Simulation summary

At the PBEsol level, TiTaCu2 (space group Pmmm) (using the TiTaAl2 cell parameters) shows a D(E) averaged from about 0.2 eV below to about 0.2 eV above E_F of 1.103 states/eV per atom and a Fermi velocity averaged over the Fermi surface of 3.648 10⁵ m/s.

At the r2SCAN level, SrCaMg4Zn2Sn2 (space group Amm2) shows an atomic volume of 25 Å³ per atom.

At the HSE06 level, CdMg3SeTe3 (space group Amm2) shows a theoretical energy band gap of 2.2 eV.

According to r2SCAN, Nb2W3Mo4 (space group P-3m1) ((0001) in-plane biaxial strain of +1%) has a D(E) averaged from about 0.2 eV below to about 0.2 eV above E_F of 0.448 states/eV per atom, an energy difference ΔE with respect to the unstrained lattice of 4.101 meV per atom and an avg. in-plane stress (+ = tension) of 3.984 GPa.

At the PBEsol level, Ag4S3O3 (space group P1) (remark: doubtful: the cell and its end members may not have kept one structure) shows a formation energy referenced to the Fdd2 phases of Ag2O3 and Ag2S3 of 33.35 meV per atom.

According to r2SCAN, TaMo2 (space group P4/mmm) has a ρλ along the c-axis of 8.943 10⁻¹⁶ Ω m².

According to HSE06, MgZn3Te4 (space group R3m) has an atomic volume of 30 Å³ per atom.

At the HSE06 level, Lu2S (space group P4/nmm) (remark: doubtful: it includes the strain energy of another functional's geometry) shows a formation enthalpy of -1.4 eV/atom.

At the r2SCAN level, Sr4Te3 (space group R-3m) (ε_[11-20] = +2%, uniaxial) (remark: without LO-TO splitting) shows a maximum zone-center phonon frequency (no LO-TO splitting) of 149 1/cm.

At the PBEsol level, InGa3Al2P6 (space group P3m1) shows a hole eff. mass (directional harmonic avg.) of 0.337 mₑ, a polycrystalline shear modulus in the Voigt-Reuss-Hill approximation of 44.87 GPa, an aggregate Young's modulus Y (VRH) of 113.7 GPa, a single-crystal elastic constant C11 of 145.6 GPa and a single-crystal elastic constant C12 of 53.99 GPa.

According to PBEsol, K6Zn3O (space group C2/m) (remark: doubtful) has an a of 13.07 Å.

According to PBEsol, RuRh3 (space group P-6m2) has a single-crystal elastic constant C13 of 189.7 GPa, a single-crystal elastic constant C33 of 556.0 GPa, a single-crystal elastic constant C44 of 89.11 GPa, a Poisson's ratio ν_H in the Hill approximation of 0.311, a v_L (polycrystal) of 6.183 km/s and a polycrystalline transverse sound velocity of 3.239 km/s.

At the r2SCAN level, NaSrGaF6 (space group P312) shows an atomic volume of 15 Å³ per atom.

At the PBEsol level, MgSc2Zr (space group P4/mmm) shows an elastic Debye temperature θ_D of 339.0 K.

At the WC level, Au2CuAl (space group P4/mmm) shows a D(E) averaged from about 0.2 eV below to about 0.2 eV above E_F of 0.263 states/eV per atom and a Fermi velocity averaged over the Fermi surface of 11.16 10⁵ m/s.

At the HISS level, YAg2In4 (space group P4/mmm) shows a D(E) averaged from about 0.2 eV below to about 0.2 eV above E_F of 0.352 states/eV per atom.

At the MACE-MPA-0 (machine-learned potential) level, Hf3NbN4 (space group Pmmm) shows a polycrystalline shear modulus in the Voigt-Reuss-Hill approximation of 114.2 GPa, an aggregate Young's modulus Y (VRH) of 300.8 GPa, a Poisson's ratio ν_H in the Hill approximation of 0.316, a v_L (polycrystal) of 5.882 km/s, a polycrystalline transverse sound velocity of 3.048 km/s and an elastic Debye temperature θ_D of 449.3 K.

According to LAK, HfTi2AlC4 (space group Pmmm) has a D(E) averaged from about 0.2 eV below to about 0.2 eV above E_F of 0.351 states/eV per atom.

According to rVV10, Sn3ZnO4 (space group Amm2) ((001) in-plane biaxial strain of -1%) has a theoretical direct gap E_g,dir of 1.932 eV.

At the r2SCAN level, Ba2SrCd2 (space group P-3m1) shows a room-temperature resistivity of 88 micro-ohm cm.

According to PBEsol, Ga5P4Sb (space group Cm) has a formation enthalpy of -0.3 eV/atom.

According to r2SCAN, Al2SiS (space group I-42d) (+2% uniaxial strain along [100]) has an atomic volume of 22 Å³ per atom.

According to HSE06, YTiPtPd (space group F-43m) has a formation enthalpy of -0.8 eV/atom.

At the rev-vdW-DF2 level, Cs3Bi2Br9 (cesium bismuth bromide) (space group P-3m1) ((0001) in-plane biaxial strain of -1.5%) shows an atomic volume of 38 Å³ per atom. Measurements on unstrained Cs3Bi2Br9 (P-3m1) find a volume of 38.79 Å³/atom (diffraction).

According to PBEsol, BaCa2SeO6 (space group R-3) has a lowest zone-center optical phonon frequency (negative if imaginary) of 94.75 1/cm, a relative permittivity ε_r (electronic contribution, averaged over directions) of 3.903, a long-wavelength refractive index n_∞ averaged over polarisation directions of 1.976 and a birefringence (n_e − n_o) of -0.016.

According to MACE-MPA-0+D3(BJ) (machine-learned potential), Sr6SiGeO2 (space group Imm2) has an atomic volume of 25 Å³ per atom.

At the PBEsol level, Y2Ni2Sn (space group Immm) shows a lowest zone-center optical phonon frequency (negative if imaginary) of 105.2 1/cm.

According to WC, PdPt5Fe2 (space group I4/mmm) (remark: not the ground state) has a theoretical energy band gap of 0.0 eV.

According to PBEsol, SrCaNBr (space group P2/m) (remark: doubtful) has a hole eff. mass (directional harmonic avg.) of 2.048 mₑ.

At the PBEsol level, BaZn2Al3 (space group P6/mmm) shows a D(E) averaged from about 0.2 eV below to about 0.2 eV above E_F of 0.422 states/eV per atom, a polycrystalline shear modulus in the Voigt-Reuss-Hill approximation of 38.79 GPa, an aggregate Young's modulus Y (VRH) of 95.84 GPa, a single-crystal elastic constant C11 of 101.3 GPa, a single-crystal elastic constant C12 of 28.38 GPa and a single-crystal elastic constant C13 of 43.07 GPa.

At the optB88-vdW level, MnP-type palladium monosilicide shows an atomic volume of 15 Å³ per atom. Experiment gives it a volume of 14.65 Å³/atom (diffraction).

According to HSE06, ZrRuIrAl (space group F-43m) has a lowest zone-center optical phonon frequency (negative if imaginary) of 197.9 1/cm.